First-principles data

crystal	space group	system	functional	remark	result	experiment
Ni₃ZnAl₂(110) surface	P4/mmm, tetragonal	8.1 Å film	GGA-PBEsol	-	average DOS within approximately ±0.2 eV of the Fermi level 0.481 states/eV per atom	-
divanadium trioxide (V₂O₃)	C2/m, monoclinic	(100) slab, 19.9 Å film	r²SCAN	-	average DOS within approximately ±0.2 eV of the Fermi level 0.576 states/eV per atom	-
ordered InP₀.₆Sb₀.₄	C2, monoclinic	neutral P vacancy (site 2 of 2), 40-atom cell, from the pure elements	PET-OMat-S+D3(BJ) (machine-learned potential)	-	formation energy 1.6 eV	-
Ti3TaC2As2	P3m1	N substituting for C (next to 6 Ti), 1 in 8	r²SCAN	-	substitution energy -1.8 eV	-
CrNi3Te4	P-43m	neutral Cr-on-Te antisite, 32-atom cell	GGA-PBEsol	-	average outward movement of the atoms coordinating the defect site -0.233 angstrom; largest displacement magnitude among host-lattice atoms 0.293 angstrom	-
Ti₂Te₃(010) surface	C2/m, monoclinic	3.7 Å film	TM	-	electron affinity χ 4.6 eV	-
Tl₂HSBr	-	film with its surfaces parallel to the (100) planes, about 12 Å thick (on the ordered crystal's own axes), with In for the outermost Tl	HSE	-	IP 5.2 eV	-
Sr₂Ca₂Zn₃(101̄1) surface	R3̄m, rhombohedral	8.9 Å film	LDA	-	work function φ 3.0 eV	-
TiCo₃	R3̄m, rhombohedral	-	PBEsol+DMFT	-	maximum long-time d-shell magnetic moment in the paramagnetic phase 0.449 μB; largest equal-time local magnetic moment of any d shell 1.619 μB; QP mass enhancement 1.624	-
In₂Sn₇(101̄0) surface	P3̄1m, trigonal	9.9 Å film	MACE-MPA-0 (machine-learned potential)	doubtful: the cells may differ in a second way, such as a distortion that only some of them made, so their differences needn't come from the stated change	E_surf 0.3 J/m²	-
GaAl₂Te₃	C2/m, monoclinic	-	PBEsol+D3(BJ)	-	V/N 28 Å³ per atom	-
Zr₅Ni₂Pt	P4̄m2, tetragonal	-	r²SCAN	-	V/N 18 Å³ per atom	-
indium monobismuthide (InBi)	P4/nmm, tetragonal	(101) slab, 3.5 Å film	vdW-DF3-opt1	doubtful	average DOS within approximately ±0.2 eV of the Fermi level 0.455 states/eV per atom	-
ordered In₀.₄Al₀.₆P₀.₂As₀.₈	R3m, rhombohedral	Mg substituting for In (site 2 of 2), 1 in 8	r2SCAN+D3(BJ)	doubtful: the moment doesn't fit the electron count, so bands are partly filled on this k-mesh	total magnetization of the cell 0.556 μB; largest local magnetic moment (spin contribution) 0.060 μB	-
CsCl-type PdAl	-	Hf substituting for Pd, 1 in 16	r²SCAN	doubtful	substitution energy 2.4 eV	-
Ti₂TaSi₂(101) surface	P4/mbm, tetragonal	9.0 Å film	MS1	doubtful: it includes the strain energy of another functional's geometry	E_surf 2.6 J/m²	-
LiMnF4	P21/c	(010) surface, 9.3 Å film	GGA-PBEsol	-	total magnetic moment per atom 0.7 μB per atom	-
PtSTe	C2/m, monoclinic	neutral antisite S on the Te sublattice, 36-atom cell, from the pure elements	r2SCAN+rVV10	-	formation energy 0.0 eV	-
CsCuF₃(100) surface	I4/mcm, tetragonal	6.5 Å film	GGA-PBEsol	-	work function φ 5.7 eV	-
alpha-GeSe	Pnma	S substituting for Se, 1 in 16	r2SCAN+rVV10	-	theoretical width of the largest electronic gap close to EF 1.033 eV; theoretical HOMO-LUMO gap 1.033 eV	undoped GeSe (Pnma): band gap 1.0 eV (single crystal, optical absorption)
Ni₂AuSn₄	R3̄m, rhombohedral	Zn substituting for Au, 1 in 4	HSE	doubtful	substitution energy 0.4 eV	-
Ba₃Sr₂CaO₆	P6̄2m, hexagonal	-	r²SCAN	-	mh* (harmonic average over directions) 0.965 m_e; ΔH_mix relative to BaSrO₂ (P6̄m2) and BaCaO₂ (P6̄m2) 3.107 meV atom⁻¹	-
Mo₂Rh₂Pt₅(001) surface	C2/m, monoclinic	15.6 Å film	HSE	-	average DOS within approximately ±0.2 eV of the Fermi level 0.818 states/eV per atom	-
Ir₁₂CoRu₂	I4/m, tetragonal	-	PET-OMat-S (machine-learned potential)	-	enthalpy of formation 0.0 eV per atom	-
Mg₃SSe₂	Cc, monoclinic	-	HSE	-	theoretical width of the largest electronic gap close to EF 3.833 eV; theoretical HOMO-LUMO gap 3.833 eV	-
CaScSe2	P4/nmm	neutral Se vacancy (next to 5 Ca and 1 Sc), 32-atom cell, from the pure elements	GGA-PBEsol	-	formation energy 4.1 eV	-
SrNi4O8	R-3m	-	vdW-DF2	-	average DOS within approximately ±0.4 eV of the Fermi level 0.599 states/eV per atom; spin polarization around the Fermi energy 42.39 %; largest local magnetic moment (spin contribution) 0.997 μB	-
Y2TaPt9	P4/mmm	Zr substituting for Y, 1 in 4	GGA-PBEsol	-	average DOS within approximately ±0.4 eV of the Fermi level 0.250 states/eV per atom	-
Fe2Co2Al7	C2/m	(010) surface, 11.1 Å film	r²SCAN	-	average DOS within approximately ±0.2 eV of the Fermi level 0.405 states/eV per atom; spin polarization around the Fermi energy -23.49 %; largest local magnetic moment (spin contribution) 2.260 μB	-
Ca₄La(112̄0) surface	R3̄m, rhombohedral	5.7 Å film	GGA-PBEsol	-	E_surf 0.6 J/m²	-
tantalum disilicide (TaSi₂)	P3₂12, trigonal	La substituting for Ta, 1 in 9	rev-vdW-DF2	-	average DOS within approximately ±0.4 eV of the Fermi level 0.291 states/eV per atom	-
Mg₄AgCu(100) surface	I422, tetragonal	13.0 Å film	HSE	doubtful: it includes the strain energy of another functional's geometry	E_surf 1.0 J/m²	-